First-principles data

B1WC run on ordered Zn₀.₅Cd₀.₅O (space group #8) finished: volume = 13.7 Å³/atom
PBEsol run on K2NaInBr4 (space group P2/m), neutral K vacancy (site 2 of 2), 32-atom cell, from the pure elements finished: formation energy = 3.22 eV
HSE06 run on YCuSe₂(112̄0) surface (space group #156), 4.0 Å thick film finished: mean distance to the nearest neighbour = 2.471 Å, distance between the film's outermost nuclei = 2.717 Å, shortest distance between two atoms = 2.394 Å
PBEsol+DMFT run on TaTi₂Cr₃P₃ (space group #38) finished: largest lasting moment of a d shell in the paramagnet = 0.142 μB, largest instantaneous moment of a d shell = 1.876 μB, mass enhancement of the quasiparticles = 1.187
PBEsol run on Sr₂AuBi, (110)-oriented film, t ≈ 8 Å, outermost Bi atoms replaced with As finished: ionization potential = 2.98 eV
PBEsol run on Ni₃CuAl₄ (space group #47), gallium substitutional on aluminum (Ga_Al) (next to 8 Ni), substitution level 1/16 finished: substitution energy = 0.51 eV
r2SCAN run on BaSrMgPd (space group R3m) finished: calculated band gap = 0.00 eV
r2SCAN run on Pb7S2Se2Te3 (space group P-1), neutral Pb-on-Se antisite, 28-atom cell finished: calculated widest gap near the Fermi level = 0.292 eV, calculated gap between filled and empty levels = 0.000 eV
HSEsol run on NbRh(110) surface (space group #51), 5.1 Å thick film finished: density of states within about 0.2 eV of the Fermi level = 0.479 states/eV per atom
TM run on CaCdFe₂Ge₄O₁₂ (space group #5) (remark: doubtful: it includes the strain energy of another functional's geometry) finished: energy of mixing from CaFeGe2O6 and CdFeGe2O6 in the C2/c structure = 36.19 meV/atom
HSE06 run on CdHg₅STe₅ (space group #8) finished: calculated gap between filled and empty levels = 0.066 eV
rev-vdW-DF2 run on Ni₂SiO₄ spinel, sodium substitutional on silicon (Na_Si), substitution level 1/8 finished: net spin moment of the cell = 29 μB, largest spin moment on one atom = 1.551 μB
r2SCAN run on Pd₁₃In₃ (space group #38), gallium substitutional on indium (Ga_In) (next to 1 In and 11 Pd), substitution level 1/6 finished: substitution energy = 0.03 eV
BEEF-vdW run on HfPtCuIn (space group #216), neutral hafnium vacancy (V_Hf), 32-atom cell, chemical potentials of the pure elements (remark: doubtful: it includes the strain energy of another functional's geometry) finished: formation energy = 1.55 eV
PBEsol run on ScNbAs (space group P4/nmm), Sn substituting for Nb, 1 in 8 finished: density of states within about 0.4 eV of the Fermi level = 0.622 states/eV per atom
HSE06 run on Sc₃Se(001) surface (space group #63), 16.9 Å thick film (remark: doubtful: it includes the strain energy of another functional's geometry) finished: surface energy = 1.48 J/m2
HSE06 run on CaLaNi₄In₂ (space group #25), neutral lanthanum-on-indium antisite (La_In) (site 1 of 2), 32-atom simulation cell finished: density of states within about 0.4 eV of the Fermi level = 0.498 states/eV per atom
HSEsol run on Ba₂Pt₆GeAs(112̄0) surface (space group #166), 10.0 Å thick film finished: work function = 4.34 eV
PBEsol run on ordered K₀.₅Na₀.₅RuO₃(001) surface (space group #15), 13.7 Å thick film (remark: not the ground state; doubtful: the cells may be in different spin or electronic states, so their differences needn't come from the stated change) finished: calculated band gap = 0.38 eV
PBEsol run on VNiSi (space group P3m1), As substituting for Si (next to 4 Ni), 1 in 12 finished: density of states within about 0.4 eV of the Fermi level = 0.813 states/eV per atom, spin polarisation near the Fermi level = -2.43 %, net spin moment of the cell = 3.214 μB, largest spin moment on one atom = 0.430 μB
sX-LDA run on chalcopyrite MgSiAs₂ (space group #122), calcium substitutional on magnesium (Ca_Mg), substitution level 1/16 finished: calculated widest gap near the Fermi level = 1.516 eV, calculated gap between filled and empty levels = 1.516 eV [experiment: undoped MgSiAs2 (I-42d): optical gap 1.83 eV (at an unstated temperature)]
r2SCAN+D3(BJ) run on SnGeSe2S2 (space group P1) (remark: doubtful) finished: electron effective mass = 0.68 m_e
HSE06 run on Ti₄C₂O (space group #12) finished: density of states within about 0.2 eV of the Fermi level = 0.288 states/eV per atom
HSE06 run on FeCo₂InN (space group #123), oxygen substitutional on nitrogen (O_N), substitution level 1/6 finished: net spin moment of the cell = 27.4 μB, largest spin moment on one atom = 2.467 μB
BLYP run on SrMg₂Sn₄ (space group #2), neutral magnesium vacancy (V_Mg), 28-atom simulation cell finished: density of states within about 0.4 eV of the Fermi level = 0.366 states/eV per atom
HSE06 run on CuInTe2 (space group I-42d), Zr substituting for Cu, 1 in 8 (remark: doubtful: the moment doesn't fit the electron count, so bands are partly filled on this k-mesh) finished: calculated widest gap near the Fermi level = 0.384 eV, calculated gap between filled and empty levels = 0.000 eV, net spin moment of the cell = 1.748 μB, largest spin moment on one atom = 0.851 μB [experiment: CuInTe2 (chalcopyrite, I-42d): band gap 0.97 eV (single crystal, 1.1e+17 carriers per cm³, 300 K, n-type, annealed in In, optical absorption)]
WC run on SrScSn (space group P4/nmm), (100) surface, 4.8 Å film finished: calculated band gap = 0.00 eV
HSE06 run on Ag₂ZnSnS₄ (space group #121), platinum substitutional on silver (Pt_Ag), substitution level 1/8 finished: calculated widest gap near the Fermi level = 0.243 eV, calculated gap between filled and empty levels = 0.000 eV
r2SCAN run on galena (PbS), iridium substitutional on lead (Ir_Pb), substitution level 1/16 finished: largest spin moment on one atom = 0.287 μB
PBEsol run on CrAl2, (001) film, about 12 Å thick, with In for the outermost Al finished: magnetic moment = 0.79 μB/atom
PET-OMat-S (machine-learned potential) run on TaNi₂Al₃ (space group #123) finished: bulk modulus = 159 GPa
r2SCAN+SOC run on Sc₄BiSb₂ (space group #122), neutral bismuth vacancy (V_Bi), 28-atom simulation cell finished: density of states within about 0.4 eV of the Fermi level = 1.065 states/eV per atom